Simulation summary

LaRu2GeSi (I4mm) (+2.25% biaxial strain in the (001) plane) was studied in hybrid DFT (HSE06), where its DOS near E_F (about ±0.2 eV) equals 0.323 states/eV per atom. OSiY (R-3m, no. 166) was studied in DFT (r2SCAN), where its hole eff. mass (directional harmonic avg.) equals 0.781 m_0 and its median ħω of optical transitions equals 4.080 eV. AgGa2PSe2 (I-4m2, no. 119) was studied in PET-OMat-S (machine-learned potential), where its bulk modulus equals 56 GPa. urea (CH4N2O) (P-421m) (at 2 GPa) was studied in GW (G0W0@HSE06), where its calculated smallest valence-to-conduction band gap at the same k-point equals 8.517 eV. Measurements on CH4N2O (P-421m) at ambient pressure find an optical gap of 6.18 eV (optical data). Ti2VPt (Ama2) was studied in hybrid DFT (HSE06), where its average volume per atom equals 15 Å³/atom. Within DFT-PBEsol, CrMnPt6 (P4/mmm, no. 123) is found to have a magnetic moment per atom of 0.8 μB per atom. AgCuNi (Imma, no. 74) (pressurized to 4.5 GPa) was studied in EAM (force field), where its average volume per atom equals 13 Å³/atom. AlAs6BGa4 (P3m1, no. 156) ((11-20) plane strained biaxially by +1%) was studied in DFT (r2SCAN), where its ΔE vs. the undeformed cell equals 2.280 meV atom⁻¹ and its mean biaxial stress (tension positive) equals 1.677 GPa. Within Stillinger-Weber (force field), Hg3Se4Zn (Amm2, no. 38) ((100) plane strained biaxially by +1.5%) is found to have a ΔE vs. the undeformed cell of 3.365 meV atom⁻¹ and a mean biaxial stress (tension positive) of 1.339 GPa. Within DFT (r2SCAN), CoPt7 (I4/mmm, no. 139) ((001) plane strained biaxially by -0.8%) is found to have a DOS near E_F (about ±0.2 eV) of 0.999 states/eV per atom, a degree of spin polarisation around E_F of -5.93 % and a largest single-site spin moment (m_max) of 2.251 Bohr magnetons. C6Cl2N2S4 (P2_1/c, no. 14) (pressurized to 4 GPa) was studied in r2SCAN+D3(BJ), where its lowest Γ-point phonon frequency excluding acoustic modes (imaginary reported as negative) equals 39.01 cm^-1. Within DFT-PBEsol, BaCaV2O7 (C2) is found to have a bulk modulus of 64 GPa.